Computed values

When CaSiTeO6 (P312) is calculated with HSE06, the maximum directional lattice thermal conductivity κ_lat at T = 300 K (BTE with HSE06 force constants) is 17.76 W/(m·K). When Ca2MnO6Ti (P21/c) (temperature: 300) is calculated with HSE06 (remark: without scattering by spins), the maximum directional lattice thermal conductivity κ_lat at T = 300 K (BTE with HSE06 force constants) is 6.13 W/(m·K), the isotopically pure mean κ_L at 300 K (HSE06, BTE) is 5.80 W/(m·K), the lattice thermal conductivity along the a axis at 300 K from the Boltzmann transport equation with HSE06 is 6.00 W/(m·K), the HSE06-BTE κ_l ∥ b at 300 K is 5.92 W/(m·K) and the HSE06 lattice thermal conductivity κ_lat in the c direction at 300 K from the phonon Boltzmann equation is 5.42 W/(m·K). In experiments on ZnGa2O4 (Fd-3m), the thermal conductivity is 22.9 W/(m K) (single crystal, 295 K, 2-omega method). We ran HSE06 on spinel zinc gallate (Fd-3m) (temperature: 300, grain: 20) and found that its maximum directional lattice thermal conductivity κ_lat at T = 300 K (BTE with HSE06 force constants) is 23.34 W/(m·K), its isotopically pure mean κ_L at 300 K (HSE06, BTE) is 23.77 W/(m·K), its Γ_4ph/Γ_total of heat-carrying modes (300 K, BTE, HSE06) is 4.0 %, its phonon MFP at 50% of cumulative κ_L at 300 K from the HSE06 Boltzmann transport equation is 182.5 nm, its lattice thermal conductivity along the a axis at 300 K from the Boltzmann transport equation with HSE06 is 23.34 W/(m·K) and its HSE06-BTE κ_l ∥ b at 300 K is 23.34 W/(m·K). As measured, Cu3NbS4 (P-43m) has a thermal conductivity of 2.71 W/(m K) (polycrystal, 323 K, laser flash). We ran HSE06 on sulvanite-type copper niobium sulfide (temperature: 300) and found that its maximum directional lattice thermal conductivity κ_lat at T = 300 K (BTE with HSE06 force constants) is 3.90 W/(m·K), its isotopically pure mean κ_L at 300 K (HSE06, BTE) is 3.92 W/(m·K), its Γ_4ph/Γ_total of heat-carrying modes (300 K, BTE, HSE06) is 9.6 %, its phonon MFP at 50% of cumulative κ_L at 300 K from the HSE06 Boltzmann transport equation is 61.0 nm, its lattice thermal conductivity along the a axis at 300 K from the Boltzmann transport equation with HSE06 is 3.90 W/(m·K) and its HSE06-BTE κ_l ∥ b at 300 K is 3.90 W/(m·K).